compound	symmetry	case	theory	remark	result	measured
Pb2CrMoTe6	-	2D slab	PBE	-	magnetic moment per atom 0.30 μ_B/atom	-
cubic LaAlO3	-	same cell size and shape as YAlO3	PBEsol	-	average nearest-neighbor distance ⟨dNN⟩ 1.991 Å; mean distance between the lanthanum site and the 12 closest atoms 2.600 Å	-
Bi2WO6	Cmce, no. 64	-	PBE	-	theoretical energy band gap 0.79 eV	-
AgAuCuBi	P3m1, no. 156	-	LDA	doubtful: it includes the strain energy of another functional's geometry	formation energy 0.29 eV atom⁻¹	-
trigonal Se	P3121	-	PBE+SOC	-	theoretical energy band gap 1.01 eV	band gap = 1.8 eV (0 K)
Ge3Si3N8	R3, no. 146	+1.6% biaxial strain parallel to (0001)	LDA	-	directionally averaged hole effective mass (harmonic mean) 1.334 m_0; mean biaxial stress (tension positive) 8.218 GPa	-
KMgYN2	P-4m2, no. 115	at 1 GPa	revPBE+SOC	-	conduction-band effective mass 0.34 m_0	-
HfTiS4	P-3m1, no. 164	-	LDA	-	average volume per atom 19.0 Å3/atom	-
Ge2STe	Cm, no. 8	+1% biaxial strain parallel to (001)	GLLB-SC	-	directionally averaged hole effective mass (harmonic mean) 0.344 m_0	-
Cs2MnTe2	Ibam, no. 72	uniaxial [010] strain of -1.5%	r2SCAN	-	cell length a 8.049 Å; length of lattice vector b 15.20 Å; length of lattice vector c 7.275 Å; density 4.299 g cm⁻³; average nearest-neighbor distance ⟨dNN⟩ 3.220 Å; d_min(Mn–first shell) 2.782 Å	Cs2MnTe2 (Ibam): a = 7.963, b = 15.198, c = 7.139 Å (diffraction, on the paper's own axes)
Sc2GeSiO7	Cm, no. 8	-	revPBE	-	conduction-band effective mass 2.40 m_0	-
InBi	P4/nmm, no. 129	-	MS2	-	average volume per atom 29.1 Å3/atom	volume = 29.88 Å³/atom (diffraction)
BiSbSeTe2	R3m, no. 160	+1.5% (0001) biaxial strain, out-of-plane dimension fixed	PET-OMAD-S+D3(BJ) (machine-learned potential)	-	lowest Γ-point phonon frequency excluding acoustic modes (imaginary reported as negative) 47.18 cm⁻¹	-
BiSbSe3	-	2D slab, biaxial strain ε∥ = +2%	PBE	-	theoretical direct band gap 0.995 eV	-
Fe	Im-3m	started as Fmmm	PBEsol	-	N(E) within ~0.2 eV of EF 0.942 states/eV per atom; Fermi velocity averaged over the Fermi surface 4.115 10⁵ m/s; spin polarisation near the Fermi level 46.30 %; largest on-site spin moment 2.125 μ_B; energy relative to bcc -2.96 meV/atom	ordered moment = 2.175 μB (α, for Fe, 300 K, spin moment)
GeSi3C4	R3m	at 10 GPa	PBEsol	-	relative volume change -5.242 %	-